Simulation summary

SrCu$_{2}$Al$_{9}$ in No. 191 by MACE-MPA-0 (machine-learned potential) => ΔH$_{f}$ -0.14 eV atom⁻¹
Ba$_{2}$Al$_{7}$Ge in No. 115 by PET-OMat-S (machine-learned potential) (remark: without LO-TO splitting) => highest phonon wavenumber at q = 0 (without LO–TO splitting) 329 cm^-1
Pb$_{4}$MgS$_{5}$ in No. 166 by N12 => V/N 24.2 Å³ per atom
Ca$_{2}$InSbO$_{6}$ in No. 12, +1.6% biaxial strain in the (100) plane by optPBE-vdW => V/N 13.4 Å³ per atom
B20 PtAl in No. 198, +3.6% uniaxial strain along [111] by r2SCAN => unit-cell parameter a 4.902 Å, density 12.54 g/cm^3, average distance from each atom to its closest neighbor 2.594 Å, shortest Pt–X distance (X in the first shell) 2.589 Å, d$_{max}$ from Pt to its first coordination shell 2.717 Å, mean transverse strain ε$_{trans}$ -1.100 %; vs experiment: unstrained PtAl (cubic, P213): a = 4.85 Å; unstrained PtAl (P213): density 12.8 g/cm³ (X-ray)
Mg$_{2}$Hg$_{2}$Se$_{3}$Te in No. 156, +2% biaxial strain in the (0001) plane by r2SCAN => unit-cell parameter a 4.471 Å, unit cell dimension c 14.01 Å, density 5.577 g/cm^3, average distance from each atom to its closest neighbor 2.647 Å, shortest Se–X distance (X in the first shell) 2.574 Å, d$_{max}$ from Se to its first coordination shell 2.712 Å
SnTiO$_{3}$ in No. 11 by HSE06 => computed minimum direct band gap 3.240 eV
LiSrAs in No. 129 by r2SCAN+SOC (remark: doubtful) => m$_{e}$* 0.25 m₀
Li$_{2}$GeSSe$_{2}$ in No. 44 by PET-OMat-S (machine-learned potential) => V/N 22.8 Å³ per atom
iridium oxide in No. 136 by PBEsol => V/N 10.5 Å³ per atom; vs experiment: volume 10.68 Å³/atom (diffraction)
TiMoGe$_{4}$ in No. 65 by HSE06 => electronic DOS in a window of about ±0.2 eV centered on the Fermi energy 0.321 states/eV per atom
CrCo3 in Pm-3m by r2SCAN => minimum optical phonon frequency ω$_{min}$ at the Γ point (imaginary modes negative) 189.2 cm^-1
CIN in No. 160 by vdW-DF2 (remark: without LO-TO splitting) => highest phonon wavenumber at q = 0 (without LO–TO splitting) 2169 cm^-1; vs experiment: highest zone-centre phonon 2172 cm⁻¹ (78 K, Raman)
Hf$_{3}$NbC$_{2}$Si$_{2}$ in No. 156 by PET-OMat-S (machine-learned potential) => minimum optical phonon frequency ω$_{min}$ at the Γ point (imaginary modes negative) 68.01 cm^-1
delta-Al$_{3}$Ni$_{2}$, -3% uniaxial strain along [11-20], other dimensions held by MEAM (force field) => strain energy 8.365 meV atom⁻¹, tension-positive uniaxial stress -6.591 GPa
Fr$_{2}$CuAgTiSe$_{4}$ in No. 21 by PBEsol => bulk modulus 29 GPa